Calculated properties

Calculations on KYNiCl6 (space group P312) with PBEsol+DMFT yield a largest lasting moment of a d shell in the paramagnet of 1.865 μB and a largest instantaneous moment of a d shell of 1.901 μB.
Calculations on VMo$_{2}$Se$_{4}$Te$_{2}$ (space group No. 156) with TM (remark: doubtful: it includes the strain energy of another functional's geometry) yield an energy of formation of -0.59 eV/atom.
Calculations on LiCd$_{2}$GaTe$_{4}$ (space group No. 121) with TASK yield a calculated smallest direct gap of 2.429 eV.
With LDA, we obtain for C$_{4}$H$_{9}$N$_{7}$ (space group No. 11) a calculated band gap of 4.79 eV.
Calculations on K$_{4}$Au$_{2}$PBi (space group No. 38) (uniaxially strained by -2% along [100]) with PBEsol yield a volume of 31.0 Å³/atom.
With LDA, we obtain for Heusler TiCo2Al (space group Fm-3m) (+1% uniaxial strain along [001]) a density of states within about 0.2 eV of the Fermi level of 0.806 states/eV per atom, a mean Fermi velocity of 2.438 10⁵ m/s, a spin polarisation near the Fermi level of 15.59 %, a largest spin moment on one atom of 0.275 μB, an energy relative to the unstrained cell of 0.546 meV/atom and a uniaxial stress, positive in tension of 0.989 GPa. When unstrained TiCo2Al (Fm-3m) is measured, the ordered moment is 0.35 μB (for Co).
Calculations on beta-tetrathiafulvalene (C$_{6}$H$_{4}$S$_{4}$) (pressurized to 1.5 GPa) with HSE06+D3(BJ) yield a volume of 12.8 Å³/atom. When C6H4S4 (P-1) at ambient pressure is measured, the volume is 14.46 Å³/atom (100 K, diffraction).
Calculations on ordered Cd$_{0.5}$Zn$_{0.5}$Se$_{0.5}$Te$_{0.5}$ (space group No. 160) with HSE06 yield a calculated band gap of 0.84 eV.
With PBEsol, we obtain for CdAl2O4 (space group R3m) a lowest optical phonon at the zone centre (negative if imaginary) of 42.92 cm⁻¹, a mean electronic relative permittivity of 3.806, a long-wavelength refractive index (mean over directions) of 1.951 and a birefringence (extraordinary less ordinary index) of 0.039.
With PBEsol, we obtain for K$_{2}$ZnS$_{2}$ (space group No. 72) a volume of 25.5 Å³/atom.
With PBEsol, we obtain for GeC (space group R3m) (on the lattice of SiC) a mean electron mass of 0.39 m_e.
Calculations on C$_{18}$H$_{4}$F$_{4}$N$_{4}$S$_{4}$ (space group No. 2) (pressurized to 3 GPa) with rev-vdW-DF2 yield a calculated smallest direct gap of 1.366 eV.